Benchmark for ThRh4B4 (P42/nmc)

### Lattice constant a
| source | value | notes |
|---|---|---|
| PBEsol | 5.332 Å | calculated |
| experiment | 5.356 Å | single crystal, 293 K, single-crystal X-ray diffraction |

### Band gap
| source | value | notes |
|---|---|---|
| r2SCAN | 0.00 eV | calculated |
| PBEsol | 0.00 eV | calculated |
| experiment | 0 eV | a metal, no gap |

### Lattice constant c
| source | value | notes |
|---|---|---|
| PBEsol | 7.494 Å | calculated |
| experiment | 7.538 Å | single crystal, 293 K, single-crystal X-ray diffraction |